Compound	Symmetry	Case	Method	Result	measured
CrSnS3	R-3	-	HSE	clamped-ion dielectric permittivity ε(∞) 8.48; refractive index 2.91; linear birefringence 0.385; R (below E_g) 0.239; clamped-ion polarisability 17.8 Å³ per formula unit	-
pseudobrookite MgTi2O5	-	-	r²SCAN	ε(0) 23.4	static permittivity 17.4 (powder, microwave dielectric measurement)
half-Heusler HfIrSb	F-43m	holes	HSE06+SOC	Seebeck coefficient (1e+18 cm⁻³ doping, 900 K) 646 μV/K; Seebeck coefficient (1e+19 cm⁻³ doping, 900 K) 449 μV/K; Seebeck coefficient (1e+20 cm⁻³ doping, 900 K) 259 μV/K; Seebeck coefficient (1e+21 cm⁻³ doping, 900 K) 116 μV/K	-
ZnScRhO4 (zinc scandium rhodium oxide)	Imma, orthorhombic	-	r²SCAN	root mean square displacement (RMSD) of Zn along the crystallographic a axis at 298 K 0.070 angstrom; rms displacement of Zn along the b axis at 298 K 0.082 angstrom; square root of the c-axis mean-square displacement (MSD) of Zn at 298 K 0.079 angstrom; root mean square displacement (RMSD) of Sc along the crystallographic a axis at 298 K 0.076 angstrom; rms displacement of Sc along the b axis at 298 K 0.063 angstrom; square root of the c-axis mean-square displacement (MSD) of Sc at 298 K 0.076 angstrom	-
Ca7H12Cl2	P-6	-	r²SCAN	max. thickness-shear k² 0.9 %; maximum clamped-film piezoelectric constant e_31,f 0.22 C m⁻²; max. energy harvesting FoM 0.54 GPa	-
NaLa2TaO6	P21/c	-	r²SCAN	max. phonon frequency 740 cm⁻¹; average phonon frequency 303 cm⁻¹; Debye temperature Θ_D based on the mean phonon frequency ⟨ω⟩ 582 K; maximum phonon gap 78 cm⁻¹; zero-point energy 56.4 meV per atom; constant-volume specific heat (Cv, 298 K) 0.351 kJ/(kg K)	-
pyrochlore Lu2Ge2O7	Fd-3m	at 300 K	r²SCAN	frequency ω at which the normalized cumulative κ_L of 100 nm grains reaches 50% 85 cm⁻¹; frequency ω at which the normalized cumulative κ_L of 100 nm grains reaches 90% 321 cm⁻¹	-
ordered Ga0.75Al0.25P	I-42m, tetragonal	-	r²SCAN	piezoelectric stress coefficient e_33 maximized over crystal orientation 0.12 C m⁻²; maximum longitudinal piezoelectric strain constant 0.8 pC/N; largest piezoelectric shear constant d 1.4 pC/N; magnitude of d_h 0.0 pC/N; longitudinal g_max 8.5 mV m/N; largest squared thickness coupling factor 0.1 %	-